Simulation summary

(101) γ-TiCu surface, 16.6 Å film; GGA-PBEsol (remark: doubtful: it includes the strain energy of another functional's geometry); γ_surf: 2.39 J m-2
rock-salt gallium arsenide; GFN1-xTB (tight binding); bulk elastic modulus: 70 GPa [experiment: GaAs (F-43m): bulk modulus 75.4 GPa (single crystal, 298 K, from single-crystal elastic constants)]
WMo2, (001)-oriented film, about 13 Å thick ({110} on the underlying cubic axes), with Co for the outermost Mo; GGA-PBEsol; electron work function: 4.35 eV
GeTi3O8 (C2/m), neutral vacancy on the O sublattice (V_O) (site 1 of 3), 48-atom cell; r²SCAN; average outward displacement of the defect's nearest neighbors: 0.071 Å; maximum atomic displacement in the host lattice: 0.311 Å
CuSe2 (Pnnm); PET-OMAD-S (machine-learned potential); mean atomic volume: 18.8 Å^3/atom [experiment: volume 19.43 Å³/atom (diffraction)]
alpha-germanium selenide, two-dimensional structure, 4 layers; PBE+rVV10L; VBM depth below vacuum: 4.53 eV [experiment: GeSe (orthorhombic (GeS-type, Pnma)): ionisation energy 5.47 eV (photoemission)]
MoSeTe (R3m), two-dimensional structure, 3 layers; PBE+D3(BJ) (remark: doubtful); VBM depth below vacuum: 5.46 eV
4H-gallium selenide; PBE+D3(BJ); mean atomic volume: 24.5 Å^3/atom [experiment: volume 24.41 Å³/atom (diffraction)]
(11-20) LaAgZnAs2 surface (P3m1), 8.6 Å film; GGA-PBEsol; conduction band minimum below the vacuum level: 3.24 eV
MoW2O9 (P-3m1); GGA-PBEsol; mass density: 6.118 g/cm3; average nearest-neighbor distance ⟨d_NN⟩: 1.899 Å; unit-cell parameter a: 5.378 Å; unit-cell edge length c: 6.584 Å; mean interatomic distance between tungsten and its 6 nearest neighbouring atoms: 1.904 Å; mean interatomic distance between molybdenum and its 6 nearest neighbouring atoms: 1.895 Å
CdO (F-43m); r2SCAN+rVV10; theoretical energy gap between occupied and unoccupied states: 0.000 eV
GeSi7 (Pmm2); r²SCAN; theoretical maximum gap around the Fermi energy: 0.710 eV; theoretical energy gap between occupied and unoccupied states: 0.710 eV
HgZn3Se2Te2 (Pmm2), neutral Zn-on-Hg antisite defect (Zn_Hg), 32-atom cell, from the pure elements; SCAN (remark: doubtful: it includes the strain energy of another functional's geometry); E_f: -0.93 eV
(100) Sc2GaN3 surface (Cmc21), 5.4 Å film; HSE06; theoretical smallest valence-to-conduction band gap at the same k-point: 1.885 eV
Sb2SSeI2 (Pmc21); HSE06@PBE; theoretical E_g: 1.94 eV
cubic SrF2 (Fm-3m), (111) surface, 6.7 Å film; PBEsol+D3(BJ); conduction band minimum below the vacuum level: 0.41 eV
CdZnAsI (R3m); GGA-PBEsol; unit-cell parameter a: 4.430 Å; unit-cell edge length c: 21.39 Å; mass density: 5.204 g/cm3; average nearest-neighbor distance ⟨d_NN⟩: 2.525 Å; separation of the closest pair of atoms: 2.337 Å
Mn2P2As3Cl3 (P31m); GGA-PBE (remark: doubtful: it includes the strain energy of another functional's geometry); E_f: -0.29 eV/atom
Cu2TeS2Se2 (Fmm2), two-dimensional structure, 1 layer; LDA (remark: doubtful); conduction band minimum below the vacuum level: 5.32 eV
(11-20) AuGaTe2 surface (P3m1), 8.8 Å film; PET-OMat-S (machine-learned potential); γ_surf: 0.07 J m-2
hexagonal-diamond Ge (P63/mmc); HSE06; theoretical smallest valence-to-conduction band gap at the same k-point: 0.433 eV
ordered MoSe0.5Te1.5 (Pmm2); GGA-PBE (remark: doubtful: it includes the strain energy of another functional's geometry); E_f: -0.29 eV/atom
CuPt-ordered GaAs0.5Sb0.5 (R3m), neutral vacancy on the Sb sublattice (V_Sb), 28-atom cell, from the pure elements; PET-OMAD-S (machine-learned potential); E_f: 2.06 eV
(10-10) hcp palladium surface (P63/mmc), 9.4 Å film; GGA-PBE; theoretical E_g: 0.00 eV [experiment: bulk Pd (phase not stated): band gap 0 eV (a metal, no gap)]
(100) RhCuAl4 surface (I422), 9.1 Å film; r²SCAN; electron work function: 4.38 eV
Ni3Ag3Sn2 (P-4m2); GGA-PBE; unit-cell parameter a: 4.320 Å; unit-cell edge length c: 6.837 Å
Ga4N2PAs (P3m1); GGA-PBE; unit-cell parameter a: 3.597 Å; unit-cell edge length c: 11.92 Å
HfSiC2 (P3m1); vdW-DF-cx; mean atomic volume: 13.2 Å^3/atom
Sc3In3Y2N8 (Pm); LDA; theoretical E_g: 0.81 eV
HfWTi2O8 (Pm), Ta substituting for Ti (site 1 of 2), 1 in 8; LDA; D(E) averaged from about 0.4 eV below to about 0.4 eV above E_F: 0.144 states/eV per atom
MgHg3Zn2S6 (P3m1); HSE06@PBE; theoretical maximum gap around the Fermi energy: 1.225 eV; theoretical energy gap between occupied and unoccupied states: 1.225 eV
(11-20) ordered Sc0.5Al0.5N surface (P3m1), 5.0 Å film; GGA-PBE; theoretical E_g: 1.69 eV